First-principles data

HSE06@PBE run on tetragonal bismuth(III) oxychloride, P = 4 GPa finished: computed bandgap = 3.8 eV [measured: BiOCl (matlockite, P4/nmm) at ambient pressure: band gap = 3.3 eV (indirect, approximate)]
DFT (PBE) run on NbZrLaKO6 in F-43m, No. 216, P = 5 GPa finished: mean density of states in a window of roughly ±0.2 eV centred on EF = 0.255 states/eV per atom
CHGNet 0.3.0+D3(BJ) (machine-learned potential) run on elemental sulfur in P3_121, No. 152 finished: cell volume per atom = 25 Å3/atom [measured: S (Fddd): volume = 25.76 Å³/atom (298 K, diffraction)]
rev-vdW-DF2 run on Cu2SrSb2 in P4/nmm, No. 129, (001) biaxial strain, ε∥ = +1%, ε⊥ = 0 finished: mean density of states in a window of roughly ±0.2 eV centred on EF = 0.330 states/eV per atom, strain energy per atom = 1.987 meV per atom, mean in-plane stress σ∥ (positive = tensile) = 1.261 GPa
PET-OMat-S (machine-learned potential) run on SnSi4C5 in R3m finished: incompressibility = 179 GPa
DFT (PBEsol) run on Ti2CaBaO6 in Imm2, No. 44, (001) biaxial strain, ε∥ = +2%, ε⊥ = 0 finished: directionally averaged hole effective mass (harmonic mean) = 1.343 m_0, strain energy per atom = 10.72 meV per atom, mean in-plane stress σ∥ (positive = tensile) = 7.037 GPa
GW (G0W0@PBE) run on GeSiO4 in Cmmm, No. 65 finished: computed bandgap = 4.9 eV
DFT (PBE) run on yttrium monoaluminate in R32, No. 155, -3% uniaxial deformation along [0001], cell otherwise fixed finished: computed bandgap = 4.2 eV